First-principles data

Experimentally, BaSe (Fm-3m) has a volume of 35.94 Å³/atom (diffraction). r2SCAN predicts that B1 barium selenide has a mean atomic volume of 36.7 Å³ per atom. r2SCAN gives PdNiGeSi (Pm, #6) (-2% [100] uniaxial strain) a mean atomic volume of 14.0 Å³ per atom. PET-MAD-S 1.6 (machine-learned potential) predicts that Ir2Pd (I4/mmm, #139) (-3% [001] uniaxial strain) has a frequency of the lowest Γ-point optical mode (negative values denote imaginary frequencies) of 127.5 cm-1. When Si (diamond type, Fd-3m) is measured, the density is 2.33 g/cm³. PBEsol predicts that simple cubic silicon has a ρ of 2.933 g cm⁻³, an average nearest-neighbour interatomic distance of 2.515 Å, a lattice parameter a of 2.515 Å and an average Si-site bond length (6 nearest neighbors) of 2.515 Å. PBEsol predicts that TaGe (F-43m, #216) (remark: without LO-TO splitting) has a top zone-centre optical mode of 244 cm-1. PBE predicts that Co2GaSn (P4/mmm, #123) (pressurized to 3 GPa) has a mean atomic volume of 13.6 Å³ per atom. As measured, InS (Pnnm) has a density of 5.18 g/cm³. PBE+D3(BJ) predicts that indium monosulfide (R3m, #160) has a ρ of 4.652 g cm⁻³, an average nearest-neighbour interatomic distance of 2.534 Å, a lattice parameter a of 3.883 Å, a unit cell dimension c of 24.10 Å and an average S-site bond length (3 nearest neighbors) of 2.534 Å. When HfO2 (phase not stated) is measured, the band gap is 5.5 eV (bulk). GW (G0W0@PBE) gives hafnium oxide (Pca21, #29) a calculated VBM–CBM gap of 5.88 eV.